Computed values

Within r2SCAN meta-GGA, ordered Cd0.25Zn0.75Se (P-43m) is found to have a density of 5.37 g/cm³, an energy above competing phases of 14 meV/atom and a cohesive energy of 2.76 eV/atom.
gallium orthotantalate (C2/m) was studied in r2SCAN meta-GGA, where its bulk modulus equals 198 GPa.
Within r2SCAN meta-GGA, a (100) slab of La3Ni2Ga2 (Pbcm) (without spin polarization) is found to have a work function of 2.8 eV.
BeZnGe2As4 (I-42m) was studied in r2SCAN meta-GGA, where its volume equals 21 Å³ per atom.
A (0001) slab of K2Hf(BO3)2 (R-3m) was studied in the study of adsorption in HSE06+D4 (starting from r²SCAN's structures), where its adsorption energy of OH by HSE06+D4 equals 2.444 eV.
Within r²SCAN+U, Sr15Cu8Ir8VO48 (P1) is found to have a shear modulus of 46 GPa and a Young's modulus of 123 GPa.
Zr3RuO (Cmcm) was studied in r2SCAN meta-GGA, where its elongation of the equilibrium shape equals 1.02, its flatness of the equilibrium shape equals 1.2, its share of the equilibrium shape on its main form of face equals 24 %, its mean surface energy of the equilibrium shape equals 1.75 J/m², its formation energy of a 5 nm particle equals -1.195 eV per atom and its sphericity of the equilibrium shape equals 0.94.
Within HSE06 hybrid DFT, 6H-carborundum (P63mc) is found to have a calculated band gap of 2.9 eV. When SiC (P63mc) is measured, the band gap is 3.0 eV (6H, UV-Vis-NIR transmission).